DFT results

formula  space group  system  method  remark  calculated E_gap [eV]  experiment
SrI2  Fm-3m  under biaxial strain of -1.5% in the (001) plane  GLLB-SC  -  5.42  -
2H-CuAlO2  -  -  HSE06  -  3.52  -
Al3NPSb  P3m1  uniaxial strain ∥ [11-20]: -1.5%  LDA  -  0.00  -
Ba2TiO4  I4/mmm  using the Ba2HfO4 cell parameters  PBE  -  1.69  -
ZrTaC2  P4/mmm  -  WC  -  0.00  -
In2Ga3TiSb6  Pmm2  -  PBEsol  -  0.00  -
Mo2CoNiSi8  P2/m  P = 12 GPa  LDA  -  0.00  -
Cu2BrI  Pmc21  on the lattice of Cu2ClI  PBE  -  0.92  -
epsilon-FeSi  -  -  r2SCAN0  doubtful: the step to a band edge, which was taken from another method's bands, may not hold here  2.48  band gap = 0.06 eV (cubic, single crystal, electrical resistivity)
chalcopyrite CdSiAs2  I-42d  -  HSE06@PBE  -  1.28  band gap = 1.52 eV
Te-I  -  uniaxial strain ∥ [1-100]: +2%  PBE+D3(BJ)  doubtful: the gap is so narrow that the bands may be crossed or inverted  0.06  unstrained Te (trigonal, P3121): band gap = 0.32 eV (quoted from earlier literature)
TiV4Si3  I4/mcm  -  rVV10  -  0.00  -